Computed values

Measurements on Cu2MnSiS4 (Pmn21) find an ordered moment of 4.1 μB (for Mn, give or take 0.1, at 2 K, by neutron diffraction, on a powder). With DFT (r2SCAN), we obtain for Cu2MnSiS4 in I-42m an elastic stiffness constant C33 of 105.3 GPa, an elastic stiffness constant C44 of 41.45 GPa, a maximum site-projected spin moment of 4.334 μB, a Poisson's ratio (Voigt–Reuss–Hill average) of 0.334, a polycrystalline longitudinal sound velocity of 5.709 km s⁻¹ and a transverse elastic wave velocity in the polycrystal of 2.852 km s⁻¹.
With DFT (r2SCAN), we obtain for an isolated sheet of AuCoF6 in P-1 (thickness of 2 layers) a maximum site-projected spin moment of 3.010 μB.